Simulation summary

Q: What does vdW-DF2 give for Cs$_{2}$In$_{2}$(Te$_{4}$O$_{10}$)(TeO$_{3}$)$_{2}$ (#2)?
A: The lattice constant a is 5.983 Å, the unit-cell parameter b is 7.950 Å, the lattice parameter c is 11.646 Å, the α is 80.43 °, the crystallographic angle β is 89.31 ° and the unit cell angle ∠(a, b) is 68.35 °.

Task: estimate the AM05 result for spinel cobaltosic oxide.
Answer: elastic modulus C$_{33}$ 328 GPa, elastic modulus C$_{44}$ 84.9 GPa and elastic modulus C$_{66}$ 84.9 GPa

Task: estimate the LDA result for CsCl-type ScPd.
Answer: E$_{f}$ -0.92 eV per atom
Measurements on it find a formation enthalpy of -178 kJ/mol, or -0.925 eV per atom (give or take 0.023, by direct synthesis calorimetry).

Q: What does r2SCAN+D3 give for rocksalt silver monobromide?
A: The aggregate shear modulus is 10.7 GPa, the Young's modulus of a randomly oriented polycrystal is 30.0 GPa, the Poisson coefficient ν in the isotropic approximation is 0.398, the elastic modulus C$_{11}$ is 74.7 GPa, the elastic modulus C$_{12}$ is 36.1 GPa and the elastic modulus C$_{13}$ is 36.1 GPa.
Experimentally, it has a shear modulus of 9 GPa (rocksalt), a Young's modulus of 25.3 GPa, a Poisson's ratio of 0.401 (treated as isotropic solid), a C11 of 63.13 GPa (195 K) and a C12 of 34.14 GPa (195 K).

Q: What does HSE06 give for tetraboron carbide (#8)?
A: The Debye temperature T$_{D}$ is 1554 K.
Experimentally, B4C (R-3m) has a Debye temperature of 1370 K (calorimetric).

Q: What does optB86b-vdW give for gadolinium monosilicide (#62)?
A: The spin contribution to the Gd magnetic moment is 7.03 Bohr magnetons.

Task: estimate the RPBE result for alpha-anhydrous cadmium sulfate.
Answer: E$_{f}$ -1.19 eV per atom
As measured, it has a formation enthalpy of -935 kJ/mol (298 K).

Task: estimate the HSE06+D3 result for HoNiSb (F-43m) (remark: 4f levels left out).
Answer: calculated smallest direct gap 1.63 eV